DFT results

When cubic TiC is calculated with DFT-PBEsol, the phonon contribution to the resistivity at T = 300 K along the best-conducting axis is 12.49 μΩ cm, the electrical resistivity anisotropy ratio (max/min) is 1.00, the electron-phonon resistivity at 77 K in the Ziman approximation is 0.42 μΩ cm, the temperature coefficient of resistivity (TCR) due to electron-phonon scattering at 300 K is 0.57 % per K, the electron momentum relaxation time at 300 K (Drude model) is 30.3 fs and the plasma frequency (PBEsol) is 3.59 eV. When CaNi2Zn3 (P6/mmm) is calculated with DFT-PBEsol, the phonon contribution to the resistivity at T = 300 K along the best-conducting axis is 6.57 μΩ cm, the electrical resistivity anisotropy ratio (max/min) is 2.42, the electron-phonon resistivity at 77 K in the Ziman approximation is 1.86 μΩ cm, the temperature coefficient of resistivity (TCR) due to electron-phonon scattering at 300 K is 0.36 % per K, the electron momentum relaxation time at 300 K (Drude model) is 14.3 fs and the plasma frequency (PBEsol) is 5.64 eV. When Ba2Pt (P-3m1) is calculated with DFT-PBEsol, the phonon contribution to the resistivity at T = 300 K along the best-conducting axis is 20.49 μΩ cm, the electrical resistivity anisotropy ratio (max/min) is 1.49, the electron-phonon resistivity at 77 K in the Ziman approximation is 5.32 μΩ cm, the temperature coefficient of resistivity (TCR) due to electron-phonon scattering at 300 K is 0.34 % per K, the electron momentum relaxation time at 300 K (Drude model) is 31.2 fs and the plasma frequency (PBEsol) is 2.61 eV. We ran DFT (r2SCAN) on AgPd₃Li₄ (P6̄m2, no. 187) and found that its phonon contribution to the resistivity at T = 300 K along the best-conducting axis is 3.21 μΩ cm, its electrical resistivity anisotropy ratio (max/min) is 3.05, its Ziman resistivity ρe-ph at T = 77 K (r²SCAN) is 0.65 μΩ cm, its temperature coefficient of the phonon-limited resistivity at 300 K in r2SCAN is 0.37 % per K, its r2SCAN Drude scattering time τ at 300 K is 32.9 fs and its unscreened plasma frequency ωp from the r²SCAN functional is 6.00 eV. When Sn₂Ni₃Li (P6/mmm, no. 191) is calculated with DFT (r2SCAN), the phonon contribution to the resistivity at T = 300 K along the best-conducting axis is 5.43 μΩ cm, the electrical resistivity anisotropy ratio (max/min) is 5.11, the Ziman resistivity ρe-ph at T = 77 K (r²SCAN) is 1.93 μΩ cm, the temperature coefficient of the phonon-limited resistivity at 300 K in r2SCAN is 0.36 % per K, the r2SCAN Drude scattering time τ at 300 K is 22.4 fs and the unscreened plasma frequency ωp from the r²SCAN functional is 4.32 eV. We ran DFT-PBEsol on PdLaP (P6₃/mmc, no. 194) and found that its phonon contribution to the resistivity at T = 300 K along the best-conducting axis is 40.36 μΩ cm, its electrical resistivity anisotropy ratio (max/min) is 4.68, its electron-phonon resistivity at 77 K in the Ziman approximation is 9.02 μΩ cm, its temperature coefficient of resistivity (TCR) due to electron-phonon scattering at 300 K is 0.36 % per K, its electron momentum relaxation time at 300 K (Drude model) is 22.1 fs and its plasma frequency (PBEsol) is 2.01 eV. We ran DFT-PBEsol on TcReTa₂ (Fm3̄m, no. 225) and found that its phonon contribution to the resistivity at T = 300 K along the best-conducting axis is 3.94 μΩ cm, its electrical resistivity anisotropy ratio (max/min) is 1.00, its electron-phonon resistivity at 77 K in the Ziman approximation is 0.51 μΩ cm, its temperature coefficient of resistivity (TCR) due to electron-phonon scattering at 300 K is 0.372 % per K, its electron momentum relaxation time at 300 K (Drude model) is 43.5 fs and its plasma frequency (PBEsol) is 5.34 eV. When Nb2CP (P63/mmc) is calculated with DFT (r2SCAN), the phonon contribution to the resistivity at T = 300 K along the best-conducting axis is 16.44 μΩ cm, the electrical resistivity anisotropy ratio (max/min) is 1.17, the Ziman resistivity ρe-ph at T = 77 K (r²SCAN) is 1.67 μΩ cm, the temperature coefficient of the phonon-limited resistivity at 300 K in r2SCAN is 0.42 % per K, the r2SCAN Drude scattering time τ at 300 K is 10.2 fs and the unscreened plasma frequency ωp from the r²SCAN functional is 5.13 eV. When Hf₂CSe (P6₃/mmc, no. 194) is calculated with DFT-PBEsol, the phonon contribution to the resistivity at T = 300 K along the best-conducting axis is 11.45 μΩ cm, the electrical resistivity anisotropy ratio (max/min) is 1.63 and the 300 K nanowire resistivity for a square cross section 8 nm on a side is 41.1 μΩ cm. When MgB2 (P6/mmm) is measured, the plasma energy is 6.3 eV (in the basal plane, 295 K, ellipsometry and reflectivity). We ran DFT-PBEsol on AlB2-type MgB₂ (P6/mmm, no. 191) and found that its phonon contribution to the resistivity at T = 300 K along the best-conducting axis is 5.56 μΩ cm, its electrical resistivity anisotropy ratio (max/min) is 1.06, its electron-phonon resistivity at 77 K in the Ziman approximation is 0.08 μΩ cm, its temperature coefficient of resistivity (TCR) due to electron-phonon scattering at 300 K is 0.64 % per K, its electron momentum relaxation time at 300 K (Drude model) is 16.7 fs and its plasma frequency (PBEsol) is 7.12 eV. We ran DFT-PBEsol on Cu₂NaP₂ (I4/mmm, no. 139) and found that its phonon contribution to the resistivity at T = 300 K along the best-conducting axis is 8.27 μΩ cm, its electrical resistivity anisotropy ratio (max/min) is 1.39 and its 300 K nanowire resistivity for a square cross section 8 nm on a side is 25.8 μΩ cm. We ran DFT-PBEsol on antiperovskite SnFe₃N and found that its phonon contribution to the resistivity at T = 300 K along the best-conducting axis is 132.45 μΩ cm, its average phonon-limited current spin polarization is 44 %, its magnitude of the average transport spin polarization (electron–phonon scattering only) is 44 % and its maximum current spin polarization in any direction (electron–phonon scattering only) is 44 %. When PtCaSi (I4₁md, no. 109) is calculated with DFT-PBEsol, the phonon contribution to the resistivity at T = 300 K along the best-conducting axis is 62.25 μΩ cm, the electrical resistivity anisotropy ratio (max/min) is 1.01, the electron-phonon resistivity at 77 K in the Ziman approximation is 9.75 μΩ cm, the temperature coefficient of resistivity (TCR) due to electron-phonon scattering at 300 K is 0.37 % per K, the electron momentum relaxation time at 300 K (Drude model) is 8.3 fs and the plasma frequency (PBEsol) is 3.07 eV. We ran DFT-PBEsol on Rh₂LiGe (Fm3̄m, no. 225) and found that its phonon contribution to the resistivity at T = 300 K along the best-conducting axis is 3.44 μΩ cm, its electrical resistivity anisotropy ratio (max/min) is 1.00, its electron-phonon resistivity at 77 K in the Ziman approximation is 0.47 μΩ cm, its temperature coefficient of resistivity (TCR) due to electron-phonon scattering at 300 K is 0.378 % per K, its electron momentum relaxation time at 300 K (Drude model) is 36.6 fs and its plasma frequency (PBEsol) is 6.23 eV. When NiPtInSb (P3m1) is calculated with DFT (r2SCAN), the phonon contribution to the resistivity at T = 300 K along the best-conducting axis is 8.20 μΩ cm. When Ir₂SrGe₂ (I4/mmm, no. 139) is calculated with DFT-PBEsol, the phonon contribution to the resistivity at T = 300 K along the best-conducting axis is 11.55 μΩ cm, the electrical resistivity anisotropy ratio (max/min) is 2.19, the electron-phonon resistivity at 77 K in the Ziman approximation is 3.24 μΩ cm, the temperature coefficient of resistivity (TCR) due to electron-phonon scattering at 300 K is 0.35 % per K, the electron momentum relaxation time at 300 K (Drude model) is 17.1 fs and the plasma frequency (PBEsol) is 3.98 eV. When In₄K (I4/mmm, no. 139) is calculated with DFT-PBEsol, the phonon contribution to the resistivity at T = 300 K along the best-conducting axis is 15.67 μΩ cm, the electrical resistivity anisotropy ratio (max/min) is 3.08, the electron-phonon resistivity at 77 K in the Ziman approximation is 4.50 μΩ cm, the temperature coefficient of resistivity (TCR) due to electron-phonon scattering at 300 K is 0.34 % per K, the electron momentum relaxation time at 300 K (Drude model) is 11.0 fs and the plasma frequency (PBEsol) is 4.69 eV. When BaCuZnAs2 (I-4m2) is calculated with DFT-PBEsol, the phonon contribution to the resistivity at T = 300 K along the best-conducting axis is 40.39 μΩ cm, the electrical resistivity anisotropy ratio (max/min) is 1.18, the electron-phonon resistivity at 77 K in the Ziman approximation is 8.87 μΩ cm, the temperature coefficient of resistivity (TCR) due to electron-phonon scattering at 300 K is 0.34 % per K, the electron momentum relaxation time at 300 K (Drude model) is 7.8 fs and the plasma frequency (PBEsol) is 3.84 eV. When GaYH (Cmcm, no. 63) is calculated with DFT-PBEsol, the phonon contribution to the resistivity at T = 300 K along the best-conducting axis is 19.18 μΩ cm, the electrical resistivity anisotropy ratio (max/min) is 1.57, the electron-phonon resistivity at 77 K in the Ziman approximation is 3.54 μΩ cm, the temperature coefficient of resistivity (TCR) due to electron-phonon scattering at 300 K is 0.40 % per K, the electron momentum relaxation time at 300 K (Drude model) is 10.1 fs and the plasma frequency (PBEsol) is 4.64 eV. When SrPd2Ge2 (I4/mmm) is calculated with DFT (r2SCAN), the phonon contribution to the resistivity at T = 300 K along the best-conducting axis is 24.70 μΩ cm. When Zn₂Ni₃Ca (P6/mmm, no. 191) is calculated with DFT-PBEsol, the phonon contribution to the resistivity at T = 300 K along the best-conducting axis is 5.03 μΩ cm, the electrical resistivity anisotropy ratio (max/min) is 4.96, the electron-phonon resistivity at 77 K in the Ziman approximation is 1.73 μΩ cm, the temperature coefficient of resistivity (TCR) due to electron-phonon scattering at 300 K is 0.36 % per K, the electron momentum relaxation time at 300 K (Drude model) is 20.5 fs and the plasma frequency (PBEsol) is 4.70 eV. We ran DFT-PBEsol on ordered PtCd₀.₅Zn₀.₅ (P4/mmm, no. 123) and found that its phonon contribution to the resistivity at T = 300 K along the best-conducting axis is 2.58 μΩ cm, its electrical resistivity anisotropy ratio (max/min) is 1.46, its electron-phonon resistivity at 77 K in the Ziman approximation is 0.64 μΩ cm, its temperature coefficient of resistivity (TCR) due to electron-phonon scattering at 300 K is 0.35 % per K, its electron momentum relaxation time at 300 K (Drude model) is 30.1 fs and its plasma frequency (PBEsol) is 7.05 eV. We ran DFT-PBEsol on ZnPdRh₂Li₂ (P6̄m2, no. 187) and found that its phonon contribution to the resistivity at T = 300 K along the best-conducting axis is 6.84 μΩ cm, its electrical resistivity anisotropy ratio (max/min) is 8.46, its electron-phonon resistivity at 77 K in the Ziman approximation is 1.50 μΩ cm, its temperature coefficient of resistivity (TCR) due to electron-phonon scattering at 300 K is 0.36 % per K, its electron momentum relaxation time at 300 K (Drude model) is 16.0 fs and its plasma frequency (PBEsol) is 5.63 eV. We ran DFT-PBEsol on LaRu2Si2 (I4/mmm) and found that its phonon contribution to the resistivity at T = 300 K along the best-conducting axis is 8.78 μΩ cm, its electrical resistivity anisotropy ratio (max/min) is 2.74, its electron-phonon resistivity at 77 K in the Ziman approximation is 2.20 μΩ cm, its temperature coefficient of resistivity (TCR) due to electron-phonon scattering at 300 K is 0.38 % per K, its electron momentum relaxation time at 300 K (Drude model) is 17.3 fs and its plasma frequency (PBEsol) is 4.31 eV. We ran DFT-PBEsol on ZnCu₂Ni (P4/mmm, no. 123) and found that its phonon contribution to the resistivity at T = 300 K along the best-conducting axis is 3.16 μΩ cm, its electrical resistivity anisotropy ratio (max/min) is 2.29, its electron-phonon resistivity at 77 K in the Ziman approximation is 0.56 μΩ cm, its temperature coefficient of resistivity (TCR) due to electron-phonon scattering at 300 K is 0.37 % per K, its electron momentum relaxation time at 300 K (Drude model) is 36.5 fs and its plasma frequency (PBEsol) is 5.87 eV. We ran DFT (r2SCAN) on Ni₂CaSrP₂ (P6̄m2, no. 187) and found that its phonon contribution to the resistivity at T = 300 K along the best-conducting axis is 12.06 μΩ cm, its electrical resistivity anisotropy ratio (max/min) is 27.14, its Ziman resistivity ρe-ph at T = 77 K (r²SCAN) is 2.22 μΩ cm, its temperature coefficient of the phonon-limited resistivity at 300 K in r2SCAN is 0.38 % per K, its r2SCAN Drude scattering time τ at 300 K is 12.9 fs and its unscreened plasma frequency ωp from the r²SCAN functional is 4.61 eV. We ran DFT-PBEsol on CuSrH₃ (Pm3̄m, no. 221) and found that its phonon contribution to the resistivity at T = 300 K along the best-conducting axis is 47.81 μΩ cm, its electrical resistivity anisotropy ratio (max/min) is 1.00, its electron-phonon resistivity at 77 K in the Ziman approximation is 1.55 μΩ cm, its temperature coefficient of resistivity (TCR) due to electron-phonon scattering at 300 K is 0.588 % per K, its electron momentum relaxation time at 300 K (Drude model) is 13.2 fs and its plasma frequency (PBEsol) is 2.79 eV. When PdLiH₂ (P4/mmm, no. 123) is calculated with DFT-PBEsol, the phonon contribution to the resistivity at T = 300 K along the best-conducting axis is 6.46 μΩ cm, the electrical resistivity anisotropy ratio (max/min) is 3.81, the electron-phonon resistivity at 77 K in the Ziman approximation is 0.45 μΩ cm, the temperature coefficient of resistivity (TCR) due to electron-phonon scattering at 300 K is 0.50 % per K, the electron momentum relaxation time at 300 K (Drude model) is 14.0 fs and the plasma frequency (PBEsol) is 6.40 eV. When HfSb (P6₃/mmc, no. 194) is calculated with DFT (r2SCAN), the phonon contribution to the resistivity at T = 300 K along the best-conducting axis is 16.93 μΩ cm, the electrical resistivity anisotropy ratio (max/min) is 3.87, the Ziman resistivity ρe-ph at T = 77 K (r²SCAN) is 6.87 μΩ cm, the temperature coefficient of the phonon-limited resistivity at 300 K in r2SCAN is 0.35 % per K, the r2SCAN Drude scattering time τ at 300 K is 11.8 fs and the unscreened plasma frequency ωp from the r²SCAN functional is 3.51 eV. We ran DFT-PBEsol on MgCu2-type Fe₂Y and found that its phonon contribution to the resistivity at T = 300 K along the best-conducting axis is 26.31 μΩ cm, its average phonon-limited current spin polarization is 0.0 %, its magnitude of the average transport spin polarization (electron–phonon scattering only) is 0.0 % and its maximum current spin polarization in any direction (electron–phonon scattering only) is 0.0 %. We ran DFT-PBEsol on Zr₂B₂S (P6̄m2, no. 187) and found that its phonon contribution to the resistivity at T = 300 K along the best-conducting axis is 11.98 μΩ cm, its electrical resistivity anisotropy ratio (max/min) is 1.79, its electron-phonon resistivity at 77 K in the Ziman approximation is 0.96 μΩ cm, its temperature coefficient of resistivity (TCR) due to electron-phonon scattering at 300 K is 0.46 % per K, its electron momentum relaxation time at 300 K (Drude model) is 41.8 fs and its plasma frequency (PBEsol) is 2.89 eV. When ReNb (Pm3̄m, no. 221) is calculated with DFT-PBEsol, the phonon contribution to the resistivity at T = 300 K along the best-conducting axis is 4.01 μΩ cm, the electrical resistivity anisotropy ratio (max/min) is 1.00 and the 300 K nanowire resistivity for a square cross section 8 nm on a side is 19.1 μΩ cm.